Computed values

| Formula | Symmetry | System | experiment | Method | Remark | Calculated VBM–CBM gap [eV] |
|---|---|---|---|---|---|---|
| Ag2Cu3Al2 | C2/m | - | - | r2SCAN+SOC | - | 0.00 |
| SrCuO2 | Cmcm | -1% biaxial strain in the (010) plane | unstrained SrCuO2 (Cmcm): band gap 1.42 eV (single crystal, 300 K, polarized absorption) | optPBE-vdW | doubtful: a missing or small moment may come from starting with too little spin, or none | 0.00 |
| HgPtTi | P4/nmm | [100], [001] shear strain component = +1.2% | - | hybrid DFT (HSE06) | - | 0.00 |
| NbSr2O4 | I4/mmm | using the Ba2NbO4 cell parameters | - | PBEsol+DMFT | - | 0.00 |
| Sr4TeS3 | Pm-3m | - | - | rSCAN | - | 2.63 |
| Ga2Li2SeSTe2 | P1 | - | - | DD-RSH-CAM | - | 3.27 |
| Al2CTe | I-42d | - | - | DD-r2SCANH | - | 1.56 |
| wurtsalt ZrZnN2 | - | (0001)-plane biaxial strain: +1.5% | - | SCAN | - | 2.50 |
| MgSe | R3m | - | MgSe (zinc blende, F-43m): band gap 4.05 eV (300 K) | DFT (LDA) | - | 2.55 |
| InGaAsSb | P3m1 | - | - | PBEsol+D3(BJ) | - | 0.00 |
| HP1-SiS2 | - | +0.8% [010] uniaxial strain | - | rVV10 | - | 2.91 |
| zinc-blende CdTe | F-43m | +1.5% shear strain between [001] and [110] | unstrained CdTe (sphalerite, F-43m): band gap 1.5 eV (at Γ) | MN15 | - | 2.37 |
| BaSb2O6 | P-31m | - | - | WC | - | 3.14 |
| L12 Cu3Pd | - | external pressure of 3 GPa | Cu3Pd (Fm-3m) at ambient pressure: band gap 0 eV (a metal, no gap) | hybrid DFT (HSE06) | - | 0.00 |
| AlInSb2 | P-4m2 | (001)-plane biaxial strain: -1% | - | PBEsol+SOC | - | 0.28 |
| TiNa2K2Te4 | C222 | (100)-plane biaxial strain: +1% | - | HISS | - | 2.46 |